DFT results

Calculations on zincblende SiGe (-0.75% (001) biaxial strain) with Tersoff (force field) (remark: without LO-TO splitting) yield a top zone-centre optical mode of 454 1/cm. In experiments on Si0.5Ge0.5 (diamond-type random alloy, Fd-3m), the highest zone-centre phonon is 490 cm⁻¹ (film, 300 K, Raman scattering).

With PET-OMAD-S (machine-learned potential), we obtain for Zr5Al2C3 (space group R-3m, rhombohedral) (remark: without LO-TO splitting) a top zone-centre optical mode of 573 1/cm.

With MACE-MPA-0 (machine-learned potential), we obtain for Ba2PbTiO6 (space group P4/mmm, tetragonal) (remark: without LO-TO splitting) a top zone-centre optical mode of 643 1/cm.

Calculations on BaSrHfTiO6 (space group P4/nmm, tetragonal) with SevenNet-0 (machine-learned potential) (remark: without LO-TO splitting) yield a top zone-centre optical mode of 842 1/cm.

With SevenNet-l3i5 (machine-learned potential), we obtain for Ir3Si (space group Pm-3m, cubic) (remark: without LO-TO splitting) a top zone-centre optical mode of 172 1/cm.

With revPBE, we obtain for zincblende gallium(III) antimonide (space group F-43m, cubic) (remark: without LO-TO splitting) a top zone-centre optical mode of 208 1/cm. Experiment gives GaSb (F-43m) a highest zone-centre phonon of 226 cm⁻¹ (by Raman scattering, on a bulk sample).

With MACE-MPA-0 (machine-learned potential), we obtain for AgCuAuSn (space group F-43m, cubic) (remark: without LO-TO splitting) a top zone-centre optical mode of 129 1/cm.

Calculations on hexagonal gallium monosulfide (-1.5% (0001) biaxial strain) with LDA (remark: without LO-TO splitting) yield a top zone-centre optical mode of 379 1/cm. In the lab, unstrained GaS (β, P63/mmc) shows a highest zone-centre phonon of 359.9 cm⁻¹ (298 K, A1g mode, Raman).

With MACE-MPA-0 (machine-learned potential), we obtain for CdZn3O4 (space group P4/mmm, tetragonal) (remark: without LO-TO splitting) a top zone-centre optical mode of 495 1/cm.

With PET-OMat-S+D3(BJ) (machine-learned potential), we obtain for Al2TeSe (space group R3m, rhombohedral) (remark: without LO-TO splitting) a top zone-centre optical mode of 440 1/cm.

Calculations on InAl2As2Sb (space group Imm2, orthorhombic) with PBE+D3(BJ) (remark: without LO-TO splitting) yield a top zone-centre optical mode of 348 1/cm.

Calculations on ScBN2 (space group P3m1) with PBEsol (remark: without LO-TO splitting) yield a top zone-centre optical mode of 1064 1/cm.

Calculations on Cd4S3Te (space group P3m1) with PBEsol+D3 (remark: without LO-TO splitting) yield a top zone-centre optical mode of 314 1/cm.

With PBE, we obtain for L12 Pt3Sn (space group Pm-3m) (at 7.5 GPa) (remark: without LO-TO splitting) a top zone-centre optical mode of 180 1/cm.

With LDA, we obtain for hcp ruthenium metal (space group P63/mmc, hexagonal) (+2% (0001) biaxial strain) (remark: without LO-TO splitting) a top zone-centre optical mode of 281 1/cm.

Calculations on a sheet of GaN with r2SCAN (remark: doubtful; without LO-TO splitting) yield a top zone-centre optical mode of 796 1/cm.

With SevenNet-0+D3(BJ) (machine-learned potential), we obtain for Cu2GaInO4 (space group P-3m1, trigonal) (remark: without LO-TO splitting) a top zone-centre optical mode of 739 1/cm.

With PET-OMat-S (machine-learned potential), we obtain for Zr2PtCu (space group P4/mmm, tetragonal) (remark: without LO-TO splitting) a top zone-centre optical mode of 216 1/cm.

Calculations on WZ aluminium arsenide (uniaxially strained by -2.4% along [11-20]) with PBEsol (remark: without LO-TO splitting) yield a top zone-centre optical mode of 363 1/cm. Experiment gives unstrained AlAs (zinc blende, F-43m) a highest zone-centre phonon of 363 cm⁻¹ (Raman).

Calculations on VMoN2 (space group P-3m1, trigonal) (-1.5% (0001) biaxial strain) with CHGNet 0.3.0 (machine-learned potential) (remark: without LO-TO splitting) yield a top zone-centre optical mode of 561 1/cm.

Calculations on a two-dimensional crystal of molybdenum(IV) sulfide (MoS2) with PBE (remark: without LO-TO splitting) yield a top zone-centre optical mode of 459 1/cm.

With MACE-MPA-0 (machine-learned potential), we obtain for LuBiSc2O6 (space group P4/mmm, tetragonal) (remark: without LO-TO splitting) a top zone-centre optical mode of 786 1/cm.

With PET-MAD-S 1.6 (machine-learned potential), we obtain for dilithium trisulfide (Li2S3) (space group Cmc21, orthorhombic) (remark: without LO-TO splitting) a top zone-centre optical mode of 481 1/cm.

With PET-OMat-S (machine-learned potential), we obtain for Li4AuCuSb2 (space group R3m) (remark: without LO-TO splitting) a top zone-centre optical mode of 357 1/cm.

Calculations on SnGeBi2Te5 (space group R3m, rhombohedral) with LDA (remark: without LO-TO splitting) yield a top zone-centre optical mode of 170 1/cm.

With PBEsol, we obtain for manganese(II) selenide (MnSe) (space group P63/mmc, hexagonal) ((10-10) in-plane biaxial strain of +1.5%, no out-of-plane cell relaxation) (remark: without LO-TO splitting) a top zone-centre optical mode of 193 1/cm.

With PET-OMat-S (machine-learned potential), we obtain for PdNi3GeSi3 (space group Pm) (remark: without LO-TO splitting) a top zone-centre optical mode of 377 1/cm.

Calculations on B1 sodium iodide with PBEsol (remark: without LO-TO splitting) yield a top zone-centre optical mode of 121 1/cm. When NaI (Fm-3m) is measured, the highest zone-centre phonon is 115 cm⁻¹ (film, far-infrared transmission).

Calculations on B1 lithium chloride (-2% (001) biaxial strain) with r2SCAN+D3(BJ) (remark: doubtful; without LO-TO splitting) yield a top zone-centre optical mode of 333 1/cm. In experiments on LiCl (Fm-3m), the highest zone-centre phonon is 201 cm⁻¹ (film, far-infrared transmission).

With Stillinger-Weber (force field), we obtain for a two-dimensional crystal of molybdenum(IV) selenide (MoSe2) (in-plane εxx = εyy = +0.5%) (remark: without LO-TO splitting) a top zone-centre optical mode of 404 1/cm.

Calculations on Al4SeS3 (space group P3m1, trigonal) with PET-OMAD-S+D3(BJ) (machine-learned potential) (remark: without LO-TO splitting) yield a top zone-centre optical mode of 492 1/cm.

Calculations on TaSnS2 (space group P63/mmc, hexagonal) with r2SCAN (remark: without LO-TO splitting) yield a top zone-centre optical mode of 389 1/cm.